DFT results

* titanium (Fm-3m, no. 225): revPBE compression modulus 109 GPa [lab value: Ti (hexagonal, P63/mmc): bulk modulus = 105 GPa]
* hcp iridium: MEAM (force field) compression modulus 371 GPa [lab value: Ir (Fm-3m): bulk modulus = 355 GPa]
* Mo (Im-3m): DFT (PBE) compression modulus 257 GPa [lab value: bulk modulus = 261.2 GPa (bcc, polycrystal, 298 K)]
* Cd3Hg3S5Se (P3m1): DFT (PBEsol) compression modulus 59 GPa
* L12 Rh3Nb: DFT (r2SCAN) compression modulus 274 GPa
* wurtzite boron phosphide: r2SCAN+rVV10 compression modulus 173 GPa [lab value: BP (F-43m): bulk modulus = 172 GPa]
* ordered Hf0.4Zr0.6O2 (I4/mmm, no. 139): MACE-MPA-0 (machine-learned potential) compression modulus 237 GPa
* Al3BP4 (P-43m, no. 215): r2SCAN+D4 compression modulus 105 GPa